How well do first-principles methods describe TiAu2 (I4/mmm)?

Volume: expt.: 16.74 Å³/atom (diffraction) | calculated: HISS 17.22 Å³/atom; PBE+D3 16.53 Å³/atom; DFT (r2SCAN) 16.87 Å³/atom; DFT (PBE) 17.22 Å³/atom; r2SCANh 16.82 Å³/atom; TM 16.58 Å³/atom; revPBE 17.52 Å³/atom; PBE0 16.93 Å³/atom; LAK 17.82 Å³/atom; OFR2 16.57 Å³/atom; hybrid DFT (HSE06) 16.95 Å³/atom; vdW-DF2 18.97 Å³/atom; DFT-LDA 16.07 Å³/atom; MS2 16.5 Å³/atom
Lattice constant a: expt.: 3.419 Å (C11b); 3.43 Å | calculated: B3LYP 3.507 Å; PBE0 3.424 Å; DFT-LDA 3.387 Å; DFT (PBEsol) 3.413 Å; vdW-DF-cx 3.417 Å; HSEsol 3.393 Å; DFT (PBE) 3.463 Å; r2SCANh 3.426 Å; AM05 3.408 Å; rVV10 3.485 Å; DFT (r2SCAN) 3.434 Å; r2SCAN+D3 3.411 Å; PBE+D3 3.414 Å; hybrid DFT (HSE06) 3.427 Å
Lattice constant c: expt.: 8.514 Å (C11b); 8.538 Å | calculated: LAK 8.81 Å; revPBE 8.67 Å; optB88-vdW 8.602 Å; DFT (PBEsol) 8.458 Å; r2SCAN+D3 8.542 Å; PBE+D3 8.508 Å; hybrid DFT (HSE06) 8.662 Å; SCAN 8.437 Å; DFT (r2SCAN) 8.584 Å; DFT (PBE) 8.606 Å; RPBE 8.696 Å; r2SCANh 8.596 Å; DFT-LDA 8.372 Å; PBE0 8.662 Å